* Ru$_2$CaSb$_2$ in #139: r2SCAN meta-GGA Drude plasma energy ħΩ_p 3.65 eV, RMS Fermi velocity 5.84 ×10⁵ m/s, ρ$_0$ × λ 21.9 ×10⁻¹⁶ Ω m², minimum plasma frequency 3.23 eV, maximum Drude plasma frequency 4.37 eV, product of resistivity and electron mean free path along the most favourable axis 16.3 ×10⁻¹⁶ Ω m²
* AlGaZr in #62: r2SCAN meta-GGA Drude plasma energy ħΩ_p 2.39 eV, RMS Fermi velocity 4.75 ×10⁵ m/s, ρ$_0$ × λ 44.8 ×10⁻¹⁶ Ω m², minimum plasma frequency 2.30 eV, maximum Drude plasma frequency 2.54 eV, product of resistivity and electron mean free path along the most favourable axis 39.3 ×10⁻¹⁶ Ω m²
* LiMnAs in P4/nmm: HSE06 hybrid DFT calculated band gap E$_g$ 1.41 eV
* Zn$_3$Pt$_2$Ni in #164: r2SCAN meta-GGA volume per atom 13.4 Å^3/atom
* PbFCl-type barium bromide fluoride: HSE06 hybrid DFT calculated minimum vertical gap between the valence and conduction bands 6.06 eV, bandgap calculated with spin–orbit coupling (SOC) 5.87 eV, calculated minimum direct band gap with spin-orbit coupling 5.87 eV; vs lab value: band gap = 8.3 eV (excitation spectrum threshold)
* Hf2PdCu3Al2 in P3m1: r2SCAN meta-GGA interband contribution to ε$_2$ at 3 eV 15, interband contribution to ε$_2$ at 5 eV 9.9
* Y2Pt9Bi in P4/mmm: r2SCAN meta-GGA second-order elastic constant C$_{11}$ 246 GPa, second-order elastic constant C$_{12}$ 158 GPa, second-order elastic constant C$_{13}$ 156 GPa, second-order elastic constant C$_{33}$ 240 GPa, second-order elastic constant C$_{44}$ 68.5 GPa, second-order elastic constant C$_{66}$ 80.4 GPa
* PtSc$_3$N in #221: r2SCAN meta-GGA absorption cross section per particle volume (C$_{abs}$/V) for a small sphere immersed in water, 400 to 700 nm 14 μm²/μm³, absorption cross section per particle volume (C$_{abs}$/V) for a small sphere immersed in water, 700 to 1350 nm 12 μm²/μm³
* CuGd in #221: r2SCAN meta-GGA electronic DOS at the Fermi energy 0.51 per eV per atom
* InAuNi$_2$ in #225: r2SCAN meta-GGA absorption cross section per particle volume (C$_{abs}$/V) for a small sphere immersed in water, 400 to 700 nm 20 μm²/μm³, absorption cross section per particle volume (C$_{abs}$/V) for a small sphere immersed in water, 700 to 1350 nm 7.0 μm²/μm³
* Ir$_3$V$_2$MgSb$_3$ in #9: r2SCAN meta-GGA hull distance 0.0 meV per atom, E$_{coh}$ 5.00 eV/atom, crystal density 10.43 g/cm³, spin-orbit-corrected formation energy per atom -0.529 eV/atom
* PtCa$_2$B$_{10}$ in #55: r2SCAN meta-GGA CIELAB lightness L* 71, a* 1, CIE b* -2, CIELAB chroma C* 3
* GaPt$_2$Mg$_3$ in #72: r2SCAN meta-GGA ρλ product along the least favorable axis 16.1 ×10⁻¹⁶ Ω m²
* K2PaSe3 in C2/m: r²SCAN+rVV10 shifted to the HSE06 gap refractive index n (λ → ∞) 2.11, high-frequency dielectric constant ε$_∞$ 4.44, real part of the complex refractive index at 589 nm 2.19, zero-frequency electronic birefringence Δn(0) 0.090, birefringence value (Δn) at λ = 589 nm 0.109, direct absorption onset at α = 1 μm⁻¹ 2.58 eV
* ThPo$_2$I$_2$ in #12: r²SCAN+rVV10 calculated minimum direct band gap with spin-orbit coupling 0.32 eV
* Co$_4$MnTi$_3$ in #166: r2SCAN meta-GGA Ti 3d PDOS at E$_F$ (states/eV/Ti atom) 0.53, Mn 3d PDOS at E$_F$ (states/eV/Mn atom) 0.23, Co 3d PDOS at E$_F$ (states/eV/Co atom) 0.13